Computed values

- FeGa2 in P4/mmm, on the lattice of FeSi2: r²SCAN magnetization M 0.25 μB per atom
- sodium nickel fluoride in Cmcm: GGA-PBEsol magnetization M 0.40 μB per atom [measured: NaNiF3 (phase not stated): saturation moment per atom = 0.0118 μB (in a saturating field, 77 K, weak ferromagnetic moment of canted antiferromagnet)]
- L21 MnCo$_2$Ge: GGA-PBE magnetization M 1.25 μB per atom [measured: saturation moment per atom = 1.232 μB]
- perovskite-type GdRh$_3$B, uniaxial strain ε = -1.2% along [001]: r²SCAN magnetization M 1.28 μB per atom [measured: unstrained GdRh3B (cubic perovskite, Pm-3m): saturation moment per atom = 1.374 μB (ceramic, 2 K, isothermal magnetisation)]
- silver manganese oxide (Ag$_6$MnO$_4$) in P6$_3$mc, in the Na$_6$MnO$_4$ lattice: GGA-PBEsol magnetization M 0.19 μB per atom
- B2 CoFe in Pm$\bar{3}$m, uniaxial strain ε = +1% along [111]: r²SCAN magnetization M 2.39 μB per atom [measured: unstrained CoFe (Pm-3m): saturation moment per atom = 2.42 μB (ordered alloy)]
- cesium potassium nickel fluoride (CsK$_2$Ni$_3$F$_9$) in R$\bar{3}$m: PBE+U magnetization M 0.13 μB per atom
- intermetallic Mn$_5$FeSn$_2$ in Amm2, at 5 gigapascals: r²SCAN magnetization M 1.66 μB per atom
- titanium manganese sulfide (TiMnS$_4$) in P2$_1$/c: GGA-PBEsol magnetization M 0.36 μB per atom
- RbKNiF5 in Cmcm: PBE+U magnetization M 0.12 μB per atom
- SbFeO3 in R3c, +1% biaxial strain in the (0001) plane, other dimensions held: GGA-PBEsol magnetization M 0.00 μB per atom
- Ni in Fm-3m: r²SCAN magnetization M 0.76 μB per atom [measured: saturation moment per atom = 0.6 μB (bulk value)]
- Ru3Co6Cu5 in P3m1, -1% uniaxial strain along [0001]: GGA-PBEsol (remark: doubtful) magnetization M 0.53 μB per atom
- A15 vanadium-gallium: GGA-PBEsol magnetization M 0.04 μB per atom
- intermetallic PtNi$_3$ in Cmmm: GGA-PBE magnetization M 0.59 μB per atom [measured: Ni0.75Pt0.25 (alloy): saturation moment per atom = 0.44 μB]
- HfVO4 in Cmmm, +1.5% biaxial strain in the (001) plane: AM05 magnetization M 0.17 μB per atom